Simulation summary

Formula & Symmetry & Method & Modulus of elasticity in shear (isotropic) [GPa] & Orientation-averaged Young's modulus [GPa] & ν (polycrystalline) & C11 [GPa] & C12 [GPa] & C13 [GPa] & measured \\
\hline
MnP-type NiSi & - & LAK & 83.2 & 214 & 0.285 & 273 & 160 & 79.3 & NiSi (Pnma): Young's modulus 132 GPa (average in polycrystalline thin film) \\
cubic Sr(NO3)2 & Pa-3 & HSE06+D3 & 13.1 & 35.2 & 0.339 & 47.1 & 31.1 & 31.1 & shear modulus 11.5 GPa (293 K, Hill average of single-crystal elastic constants), Young's modulus 30.9 GPa (293 K, Hill average of single-crystal elastic constants), Poisson's ratio 0.347 (293 K, Hill average of single-crystal elastic constants), C11 42.81 GPa (298 K), C12 29.21 GPa (293 K, ultrasonic) \\
wurtzite InN & P63mc & revPBE & 52.8 & 137 & 0.300 & 192 & 85.8 & 69.7 & C12 104 GPa (wurtzite, 300 K); InN (P63mc): C11 225 GPa (film, grazing-incidence inelastic x-ray scattering), C13 108 GPa (film, grazing-incidence inelastic x-ray scattering) \\
InAs & - & GGA-PBE & 25.3 & 64.6 & 0.278 & 70.6 & 37.4 & 37.4 & shear modulus 28 GPa, Young's modulus 74 GPa, Poisson's ratio 0.28 (polycrystal), C11 83.3 GPa (cubic, 298 K), C12 45.26 GPa \\
Cs2AgBiCl6 double perovskite & Fm-3m & PBE0 & 8.49 & 22.8 & 0.344 & 37.1 & 17.9 & 17.9 & C11 42.8 GPa (single crystal, 293 K, Brillouin light scattering), C12 21.2 GPa (single crystal, 293 K, Brillouin light scattering) \\
B2 CoAl & Pm-3m & r²SCAN+D4 & 141 & 336 & 0.193 & 333 & 108 & 108 & Young's modulus 294 GPa (B2) \\
antifluorite Na2S & Fm-3m & B3LYP & 19.3 & 47.4 & 0.228 & 56.3 & 15.5 & 15.5 & C11 81.4 GPa (antifluorite), C12 33.4 GPa (antifluorite) \\
rutile GeO2 & P4_2/mnm & r²SCAN+D4 & 151 & 378 & 0.256 & 335 & 194 & 182 & shear modulus 150 GPa (tetragonal), Young's modulus 378 GPa (tetragonal), Poisson's ratio 0.26 (tetragonal), C11 337.2 GPa (single crystal, ultrasonics), C12 188.2 GPa (single crystal, ultrasonics), C13 187.4 GPa (rutile structure, 298 K) \\